DFT results

ScAl3N4 in Pm / mBJ / orientationally averaged effective hole mass (harmonic average): 3.106 m0
orthorhombic PdPtGeSi in Pmn2_1 / DFT-PBEsol / DOS near EF (about ±0.2 eV): 0.256 states/eV per atom
tetragonal LaB12Pb in P4/mmm / MACE-MPA-0 (machine-learned potential) / C44: 66.71 GPa
InN, +1.5% (0001) biaxial strain, out-of-plane dimension fixed / DFT-PBEsol (remark: without LO-TO splitting) / ω_max(Γ): 539 cm⁻¹; vs observed: InN (F-43m): highest zone-centre phonon 457 cm⁻¹ (film, Raman scattering)
BaSe3 in P-421m, +2.25% biaxial strain in the (001) plane, other dimensions held / DFT (r2SCAN) (remark: without LO-TO splitting) / ω_max(Γ): 249 cm⁻¹
trigonal Y3LaO6 in P3m1 / DFT-PBEsol / heat of formation: -3.5 eV atom⁻¹
Nb3Mo3CoAg in R3 / MACE-MPA-0 (machine-learned potential) / lowest ω_opt(Γ) (< 0 if imaginary): 98.50 cm⁻¹
hexagonal MoVS2Te2 in P-6m2 / DFT-PBE / DOS near EF (about ±0.2 eV): 0.615 states/eV per atom / DOS spin polarization near EF: -38.32 % / max. atomic spin moment ms: 0.625 Bohr magnetons